Simulation summary

| Formula | Space group | Case | Functional | Remark | Result | experiment |
|---|---|---|---|---|---|---|
| AlCr₂TiC₂ | P6₃/mmc, #194 | +2.25% shear deformation between [112̄0] and [0001] | HSE06 | - | calculated band-gap energy 0.0 eV | - |
| rocksalt ZnS | Fm3̄m, #225 | - | HSE06 | - | V/N 16 Å³/atom | ZnS (P63mc): volume 19.81 Å³/atom (diffraction) |
| SrMnTeO6 | P312 | - | PBEsol | - | compression modulus 106 GPa | - |
| ZnHgCd₂S₄ | Pm, #6 | (001) biaxial strain, ε = -1.5% | Stillinger-Weber (force field) | - | V/N 23 Å³/atom | - |
| LaAlSi2 | P-3m1 | - | HISS | - | V/N 21 Å³/atom | volume 21.80 Å³/atom (diffraction) |
| Mg2V2O7 | P-1 | - | DSH | - | calculated band-gap energy 5.8 eV | - |
| NiCo₅Ir | Cmmm, #65 | (100) biaxial strain, ε = +1% | PBEsol | - | DOS within ~0.4 eV of EF 1.263 states/eV per atom; spin polarization near the Fermi level -36.20 %; largest local spin magnetic moment μ_spin 1.703 μB; energy relative to the unstrained structure 2.087 meV per atom; average in-plane stress (σxx + σyy)/2 (tensile > 0) 2.952 GPa | - |
| CoLa₂SrBaTe₂O₁₂ | R3, #146 | - | r²SCAN | - | CBM effective mass 4.59 m0 | - |
| B-Ta2O5 | C2/c | -1% biaxial strain in the (100) plane | HSE06 | - | calculated band-gap energy 4.6 eV | unstrained Ta2O5 (phase not stated): band gap 4.1 eV (approximate value) |
| PtTiS₄ | P3̄m1, #164 | - | rev-vdW-DF2 | - | V/N 19 Å³/atom | - |
| Pb₃SeO₆ | R3̄, #148 | - | r²SCAN | - | reciprocal of the direction-averaged inverse hole effective mass 0.967 m0 | - |
| CO2 | Pnma | at 3 GPa | rVV10 | - | lowest zone-center optical phonon frequency (negative if imaginary) 60.93 1/cm | - |
| Co₃MoW₂ | Pmm2, #25 | (010) biaxial strain, ε = +1.2% | r²SCAN | - | maximum first-shell bond length around molybdenum 2.957 Å; strain perpendicular to the (010) plane -1.718 % | - |
| Ni₅Pt₆Co | Cmmm, #65 | - | PBEsol | - | cell length a 3.782 Å; unit cell dimension b 11.37 Å; length of lattice vector c 7.175 Å; volumetric mass density 16.39 g cm⁻³; mean nearest-neighbour distance 2.599 Å | - |
| Mo2Ag2CoAl3 | P4mm | - | PBEsol | without LO-TO splitting | ω_max(Γ) 379 1/cm | - |
| In₂BaO₄ | P2₁/m, #11 | - | r²SCAN | - | V/N 16 Å³/atom | In2BaO4 (P21/c): volume 14.68 Å³/atom (diffraction) |
| Ti5Ge | Cmmm | - | PBEsol | - | formation energy per atom -0.3 eV per atom | - |
| H₈As₂ClF | F4̄3m, #216 | - | HSE06 | - | formation energy per atom -0.2 eV per atom | - |
| FeAsP | P2/m, #10 | - | WC | - | calculated band-gap energy 0.2 eV | - |
| CoTiGe | P6̄2m, #189 | at 5 GPa | PBEsol | - | reflectance (589 nm) 55.93 %; refractive index n (λ = 589 nm) 3.578; extinction coefficient at 589 nm 3.393; refractive index n (λ = 193 nm) 1.737; extinction coefficient at 193 nm 2.052 | - |
| Al₂B₂P₃As | P3m1, #156 | - | rSCAN | - | V/N 16 Å³/atom | - |
| Ga₃Zn₄CuY₂ | P4̄m2, #115 | (100) biaxial strain, ε = +1% | HSE06 | - | DOS within ~0.2 eV of EF 0.292 states/eV per atom; energy relative to the unstrained structure 1.903 meV per atom; average in-plane stress (σxx + σyy)/2 (tensile > 0) 1.584 GPa | - |
| KSbN₂ | Fd3̄m, #227 | - | HSE06+BSE | - | median of the optical transition energies 4.897 eV | - |
| W₁₃Ta₃ | Amm2, #38 | -1% strain applied along the [010] axis | PBEsol | - | calculated band-gap energy 0.0 eV | - |